First-principles data

Mg₂Cd₃Se₅ [Cmc2₁, No. 36] (ion: Mn2+) was studied in a hybrid's calculation of manganese's light (HSE06 ΔSCF on r2SCAN+U's structure, scaled to measurement), where its energy of Mn²⁺'s emission equals 2.213 eV.